Simulation summary

formula  symmetry  system  lab value  functional  remark  result
(0001) rhombohedral antimony surface  -  18.4 Å film  Sb (rhombohedral, R-3m): work function 4.6 eV  LDA  -  workfunction 4.47 eV
ordered Al$_{0.75}$Ga$_{0.25}$Sb  #215  -  -  PBEsol  -  bulk modulus K 54 GPa
Al$_{2}$PN  #115  -  -  PBEsol  -  ρ$_{calc}$ 2.783 g/cm^3; mean NN distance 2.059 angstrom; mean N–neighbor distance (4 nearest neighbors) 1.982 angstrom; mean P–neighbor distance (4 nearest neighbors) 2.290 angstrom
GaBNP  Pmn21  -  -  r2SCAN  -  ρ$_{calc}$ 4.449 g/cm^3; mean NN distance 1.772 angstrom; lattice constant a 3.196 angstrom; b-axis length 5.545 angstrom; c-axis lattice parameter 5.288 angstrom; nearest-neighbor distance averaged over B atoms 1.566 angstrom
Ti2CN  R-3m  (10-10) surface, 5.2 Å film  -  optB86b-vdW  -  workfunction 4.16 eV
(0 0 1) B27-titanium monoboride surface  -  4.5 Å film  -  LDA  -  mean NN distance 1.943 angstrom; distance between the top and bottom atomic planes of the slab 3.278 angstrom; shortest interatomic distance 1.733 angstrom
Fe (iron)  -  (110) film, about 11 Å thick, with Ir for the outermost Fe  -  PBEsol  doubtful  workfunction 5.09 eV
HInO2  Pmn21  (100) surface, 11.7 Å film  HInO2 (Pmn21): optical gap 3.7 eV (at an unstated temperature, by diffuse reflectance, on a powder)  HSE06@PBE  -  theoretical lowest direct band-gap energy E$_{dir}$ 3.024 eV